First-principles data

wurtzite BAs (P63mc), neutral H interstitial, 36-atom cell; DFT-PBE (remark: doubtful: the moment doesn't fit the electron count, so bands are partly filled on this k-mesh); theoretical width of the largest electronic gap close to E_F 0.794 eV; theoretical E_gap (HOMO-LUMO) 0.000 eV [experimental value: undoped BAs (cubic, F-43m): band gap 1.81 eV]
CuLa3GeSe7 (P6_3), As atom occupying a Se lattice site (site 1 of 3), 1/14 substitution; DFT-PBEsol; lattice parameter along the a axis 10.60 angstrom; c 6.102 angstrom; avg. dopant–NN distance 2.326 angstrom; ΔV/V (per-atom volumes) -0.350 %
monoclinic zirconia(0 0 1) surface, 8.0 Å thick film; DFT (LDA) (remark: doubtful: the cells may differ in a second way, such as a distortion that only some of them made, so their differences needn't come from the stated change); theoretical band gap 3.76 eV [experimental value: bulk ZrO2 (P21/c): band gap 5.5 eV]
CdHfO3 (C2/m), (001) surface, 14.1 Å film; DFT (LDA); EA 4.04 eV
villiaumite (sodium fluoride), S atom occupying a F lattice site, 1/16 substitution; DFT-PBE; net magnetic moment of the simulation cell (spin only) 1 μ_B; highest spin magnetic moment among all atomic sites 0.934 μ_B
InScSi2O7 (C2), neutral vacancy on the O sublattice (site 3 of 4), 33-atom simulation cell; DFT-PBEsol; average nearest-neighbor outward relaxation at the defect site -0.338 angstrom; maximum displacement of a host atom from its unrelaxed position 0.338 angstrom
fcc cobalt; DFT (LDA); D(E) averaged from about 0.2 eV below to about 0.2 eV above E_F 1.250 states/eV per atom; ⟨v_F⟩ 3.476 10⁵ m/s; spin polarization ratio near the Fermi energy -63.90 %; highest spin magnetic moment among all atomic sites 1.511 μ_B [experimental value: Co (cubic close-packed (fcc), nanocrystalline, Fm-3m): ordered moment 1.8 μB (film, 21.6 nm, for Co, 300 K, SQUID magnetometry)]
1T-titanium disulfide (P-3m1), Ta atom occupying a Ti lattice site, 1/9 substitution; GFN1-xTB (tight binding) (remark: doubtful: it relaxed to a cell whose proportions differ from the given one's by over 8%); D(E) averaged from about 0.4 eV below to about 0.4 eV above E_F 0.607 states/eV per atom